First-principles data

compound & space group & functional & volume [Å³ per atom] & measured \\
\hline
Ba2ZrTiO6 & P4/mmm & GGA-PBE & 14 & - \\
Ce2RuFeSi2 & P-4m2 & SevenNet-l3i5 (machine-learned potential) & 19 & - \\
TiCoNiAl & P4mm & PET-OMat-S (machine-learned potential) & 13 & - \\
body-centered cubic strontium & - & r²SCAN & 55 & Sr (Fm-3m): volume = 56.32 Å³/atom (diffraction) \\
rock-salt HfN & Fm-3m & DFT-LDA & 11 & volume = 11.53 Å³/atom (diffraction) \\
ZnHgSeTe & R3m & GGA-PBEsol & 28 & - \\
ordered Ta$_{0.5}$Nb$_{0.5}$Te$_{2.5}$Se$_{1.5}$ & P1 & GGA-PBEsol & 26 & - \\
Tl2ZnI4 & P21 & GGA-PBE & 43 & volume = 38.66 Å³/atom (diffraction) \\
stishovite (silica) & - & BKS (force field) & 8 & volume = 7.77 Å³/atom (300 K, diffraction) \\
ZnHf$_2$N$_3$I & P4/mmm & PW91 & 15 & - \\
brownmillerite Sr$_2$In$_2$O$_5$ & - & GGA-PBE & 16 & volume = 15.46 Å³/atom (diffraction) \\
Sr2ZrTiO6 & P4/m & rigid-ion Morse (force field) & 13 & - \\